PbSnBi$_{2}$ in P-6m2 | DFT (LDA) | ΔH$_{f}$ 0.16 eV per atom
ScPbPBr$_{2}$ in P-6m2 | DFT (LDA) | average volume per atom 33.6 Å³ per atom
ordered Ni$_{2}$Ge$_{0.5}$Sn$_{0.5}$ in P-6m2 | DFT-r2SCAN | average volume per atom 12.6 Å³ per atom
ordered Sc$_{0.5}$In$_{0.5}$N in Cmmm | rev-vdW-DF2 | total energy with respect to the Amm2-ordered phase 5.698 meV per atom
GeHf$_{3}$O$_{8}$ in C2, strained +1.12% in shear between [001] and [010] | DFT-PBEsol | ⟨d$_{NN}$⟩ 1.851 angstrom | shortest center-to-vertex distance in the O coordination polyhedron 1.745 angstrom | longest center-to-vertex distance in the O coordination polyhedron 1.940 angstrom
TaW in Cmme, (100) biaxial strain, ε = +1% | DFT-r2SCAN | average volume per atom 17.1 Å³ per atom
Mo$_{3}$SnTe$_{8}$, two-dimensional structure, under an in-plane biaxial strain of +2.4% | PBE+D3(BJ) | DOS near E$_{F}$ (about ±0.2 eV) 0.489 states/eV per atom | strain energy per atom 9.318 meV per atom | average in-plane stress (tensile positive) 3.053 N/m
LiNbO3-type MnSnO$_{3}$ | RPBE+U | calculated E$_{g}$ 0.75 eV
ordered Sn$_{0.5}$Ge$_{0.5}$S$_{2}$ in P-3m1, strained +3.38% in shear between [11-20] and [0001] | vdW-DF-cx | calculated direct band gap 1.014 eV
CoV$_{2}$RuO$_{6}$ in R3, (0001) biaxial strain, ε = +1% | DFT-r2SCAN (remark: doubtful: the run may have ended in a false, metastable or unconverged electronic or spin state) | net magnetic moment μ 0.37 Bohr magnetons per atom
Ta$_{3}$W$_{4}$ in R3, strained +1.5% in shear between [1-100] and [11-20] | PET-MAD-S 1.6 (machine-learned potential) | strain energy per atom 0.930 meV per atom | shear stress 1.251 GPa
FeSi-type MnSi, (111) biaxial strain, ε = +1% | DFT (LDA) | net magnetic moment μ 0.51 Bohr magnetons per atom; vs measured: unstrained MnSi (cubic B20, P213): saturation moment per atom = 0.2 μB (single crystal, SQUID magnetometry)
B20 CoGe in P213 | DFT (LDA) | average volume per atom 11.6 Å³ per atom
In$_{4}$GaAlN$_{6}$ in Cm | DFT-PBEsol | hole effective mass (harmonic mean over directions) 0.251 m_e
ordered Mg$_{0.875}$Zn$_{0.125}$Se in Cmmm | DFT-PBEsol | ΔH$_{f}$ -1.15 eV per atom
RbSr$_{3}$AsSe$_{2}$ in P4/mmm, (001) biaxial strain, ε = -3% | DFT-r2SCAN | strain component in the direction normal to (001) 0.598 %
L10 FeNi | EAM (force field) (remark: without LO-TO splitting) | highest-frequency Γ mode without LO–TO splitting 512 1/cm
CsRbW4N12 in F-43m | DFT-PBEsol | mass per unit volume 6.210 g/cm^3 | ⟨d$_{NN}$⟩ 2.126 angstrom | lattice parameter a 10.63 angstrom | ⟨d$_{NN}$⟩ (N site, 2-fold coordination) 1.967 angstrom
Ca$_{2}$SiN$_{2}$Cl$_{2}$ in C2/m, at 2 GPa | DFT-PBE | calculated direct band gap 3.200 eV
HfVN2 in P-6m2 | SevenNet-0 (machine-learned potential) | B$_{0}$ 254 GPa
YIn$_{2}$Cu$_{3}$O$_{6}$ in C2/m, under uniaxial strain of -1.2% in the [001] direction | DFT-PBEsol | lattice parameter a 5.859 angstrom | length of lattice vector b 10.16 angstrom | cell length c 5.991 angstrom | mass per unit volume 5.913 g/cm^3 | ⟨d$_{NN}$⟩ 1.913 angstrom | shortest center-to-vertex distance in the In coordination polyhedron 2.189 angstrom
InCu$_{7}$O$_{4}$ in C2/m, (001) biaxial strain, ε = +0.75% | DFT-PBEsol | strain energy per atom 0.172 meV per atom | direction-averaged in-plane stress σ$_{ip}$ (positive for tension) 0.267 GPa
HfZr3O8 in P-4m2 | DFT-PBE | ΔH$_{f}$ -3.45 eV per atom
Ba$_{2}$TiNbO$_{6}$ in P4/mmm | DFT (LDA) | DOS at the Fermi level 0.208 states/eV per atom